Computed values

When a (10-11)-oriented film of Ni2AuIn4 (around 7 Å in thickness, indices relative to the ordered structure's axes, outermost In exchanged for Bi) is calculated with HSE06 hybrid DFT, the near-Fermi-level density of states (DOS, window half-width ≈ 0.2 eV) is 0.387 states/eV per atom.

We ran HSE06 hybrid DFT on the (010) face of ZrCoGe [#62] (7.8 Å thick) and found that its calculated energy band gap is 0.00 eV.

We ran WC on a zinc dopant on a gallium site (ZnGa) (5-fold site) in SrPtCuGa2 [#129] (25% Zn doping) and found that its near-Fermi-level density of states (DOS, window half-width ≈ 0.4 eV) is 0.455 states/eV per atom.

When the (010) face of Pt3SSe3Te2 [#8] (7.8 Å thick) is calculated with PET-OMAD-S (machine-learned potential), the surface energy per unit area is 1.00 J/m2.

When face-centered cubic Rh is calculated with DFT (PBEsol), the near-Fermi-level density of states (DOS, window half-width ≈ 0.2 eV) is 1.290 states/eV per atom and the avg. Fermi velocity v_F is 6.150 10⁵ m/s.

We ran WC on the (100) face of SnGe4Si [#119] (8.2 Å slab, dangling bonds saturated with H) and found that its electron affinity χ is 3.40 eV.

When the (100) surface of LaPd7As2 [I4/mmm] (8.3 Å film) is calculated with HISS, the calculated energy band gap is 0.00 eV.

When the (110) face of Sc3BiTe2 [#139] (11.7 Å thick) is calculated with DFT (PBEsol), the electron work function is 3.72 eV.

When a neutral O interstitial in La2AgSi3 [P-6m2] (24-atom cell, from the pure elements) is calculated with DFT (PBEsol), the formation energy E_f is -3.73 eV.

We ran DFT (PBEsol) on the (11-20) face of BaMgAuZn [#160] (9.4 Å thick) and found that its near-Fermi-level density of states (DOS, window half-width ≈ 0.2 eV) is 0.639 states/eV per atom.

We ran HSE06 hybrid DFT on the (11-20) face of Y4SeS2 [#166] (9.6 Å thick) and found that its near-Fermi-level density of states (DOS, window half-width ≈ 0.2 eV) is 0.567 states/eV per atom.

We ran r2SCAN meta-GGA on Cd substituting for Zn (site 2 of 3) in Sr2AuZn4Sn3 [C222] (1 in 12) and found that its unit cell dimension a is 6.365 Å, its b is 6.375 Å, its c is 11.50 Å, its mean distance between the dopant and its 4 nearest neighbours is 2.846 Å and its atomic volume change ΔΩ/Ω_0 is 1.328 %.

We ran DFT (PBEsol) on a (100) film of YIn6 (about 10 Å thick, with Zn for the outermost In) and found that its electron work function is 3.95 eV.

When a neutral scandium vacancy (VSc) (next to 6 Cu, 2 Mg and 6 Sc) in MgSc6Cu5 [#65] (supercell size: 36 atoms, reference: pure elements) is calculated with PET-OMAD-S (machine-learned potential), the formation energy E_f is 0.55 eV.

When the (001) face of VNiGe [#62] (10.5 Å thick) is calculated with HSE06 hybrid DFT, the calculated energy band gap is 0.00 eV.

When a neutral tantalum-on-tin antisite defect (TaSn) in TaSn2 [#140] (24-atom simulation cell) is calculated with DFT (PBEsol), the near-Fermi-level density of states (DOS, window half-width ≈ 0.4 eV) is 0.535 states/eV per atom.

We ran r2SCAN-L on TiMo3W2PtAl [Pm] and found that its near-Fermi-level density of states (DOS, window half-width ≈ 0.4 eV) is 0.936 states/eV per atom and its E_mix (ref. TiMo5PtAl and TiW5PtAl, both Pmm2) is 5.834 meV/atom.

We ran HSE06 hybrid DFT on a neutral ruthenium vacancy (VRu) in Hf3Ru2Ir [#123] (24-atom simulation cell) and found that its near-Fermi-level density of states (DOS, window half-width ≈ 0.4 eV) is 0.286 states/eV per atom.

When AcZnPO [#129] is calculated with mBEEF, the direction-averaged hole mass m_h (harmonic mean) is 0.447 m0.

When a 2D slab of Nb3TeCl7 is calculated with DFT-LDA (remark: doubtful), the electron affinity χ is 4.92 eV.

We ran HSE06 hybrid DFT on a silicon dopant on an oxygen site (SiO) (site 6 of 8) in BiNbO4 [#2] (1 in every 16 substituted) and found that its calculated widest gap in the density of states around E_F is 1.555 eV and its calculated ε(lowest unoccupied) − ε(highest occupied) is 1.555 eV. Measurements on undoped BiNbO4 (P-1) find a band gap of 3.36 eV (powder, diffuse reflectance).

We ran HSE06 hybrid DFT on Ta2O5 [C2/m] and found that its calculated energy band gap is 4.73 eV. As measured, Ta2O5 (phase not stated) has a band gap of 3.85 eV (crystalline).

We ran DFT (PBEsol) on an oxygen dopant on a phosphorus site (OP) (next to 4 In) in In2Ga5P3Sb4 [#8] (1 in every 9 substituted) (remark: doubtful) and found that its net spin magnetisation per cell is 0.241 μ_B and its max. atomic spin moment m_s is 0.018 μ_B.

When the neutral arsenic self-interstitial (As_i) in Te3As4 [#12] (supercell size: 42 atoms, chemical potential limit: As-rich) is calculated with rev-vdW-DF2, the formation energy E_f is 1.78 eV.